Simulation summary

Task: estimate the TASK result for delafossite AgInO₂ (space group R3̄m).
Answer: calculated band gap 1.48 eV
When it is measured, the band gap is 2.05 eV (3-layer polytype, powder, diffuse reflectance).